Simulation summary

Within r2SCAN+rVV10, cuprous sulfide (Cu2S) [P43212, no. 96] (non-spin-polarized) is found to have an average volume per atom of 14 A^3/atom. Measurements on Cu2S (P43212) find a volume of 15.02 Å³/atom (diffraction). NiAlTaO4(O2) [P21] was studied in r2SCAN+U, where its ΔE_f equals -2.4 eV per atom. SrFeSi2O6 [P-1, no. 2] was studied in r2SCAN+U, where its net spin moment equals 0.0 μB/atom. WMoO4 [Cmmm] was studied in r2SCAN+U, where its net spin moment equals 0.7 μB/atom. Li3MgNi3OsO8 [P2] was studied in r2SCAN+U, where its largest site-resolved magnetic moment equals 1.67 Bohr magnetons, its magnetisation μ_0M equals 0.00 T and its ferromagnetic stabilization energy relative to the lowest competing magnetic order equals -33.7 meV per magnetic atom. Cs8AuTl6In5 [R-3] was studied in r2SCAN+rVV10, where its net spin moment equals 0.0 μB/atom. a NiPd5P(113) slab [P4/mmm, no. 123] was studied in r2SCAN, where its work function Φ equals 4.9 eV. Rb2K4CdP2Te [R-3m, no. 166] was studied in HSE06, where its computed electronic band gap equals 1.6 eV.